HSE06 hybrid DFT gives tetragonal BaW₇O₉ (P4/mmm) (lattice fixed to that of BaNb₇O₉) a calculated band gap of 0.00 eV.

HSE06 hybrid DFT gives monoclinic Ba₄Se₃ (C2/m) (lattice fixed to that of Sr₄Se₃) a calculated band gap of 0.00 eV.

HSE06 hybrid DFT predicts that rhombohedral BaCu₄As₂ (R3̄m) (-1.6% isotropic strain within the (0001) plane) has a calculated band gap of 0.00 eV.

PBEsol+DMFT gives monoclinic Ca₃RuO₆ (C2/m) a calculated band gap of 0.00 eV.

HSE06 hybrid DFT predicts that Ni12AlP3 (P4/mmm) (+0.8% biaxial strain in the (100) plane) has a calculated band gap of 0.00 eV.

vdW-DF-cx predicts that AgF2 (Immm) (+1.5% biaxial strain in the (010) plane) has a calculated band gap of 0.00 eV. When unstrained AgF2 (alpha-AgF2, Pbca) is measured, the band gap is 2.2 eV (ceramic, spectroscopic ellipsometry).

AM05+SOC gives rhombohedral ZnB₂SiO₆ (R3̄) a calculated band gap of 5.26 eV.

HSE06 hybrid DFT predicts that CoRuNi4Zn2C2 (I4/mmm) has a calculated band gap of 0.00 eV.